Simulation summary

[r²SCAN] H₄MnSb₃NS₆ [R3], in the unit cell of H₄MnAs₃NS₆: net magnetic moment μ = 0.33 μB/atom
[r²SCAN] D022 VPt₃, ε_biax = +1.5% in the (100) plane: net magnetic moment μ = 0.27 μB/atom; vs measured: unstrained VPt3 (I4/mmm): saturation moment per atom 0.025 μB (4.2 K, high-field magnetization to 150 kOe)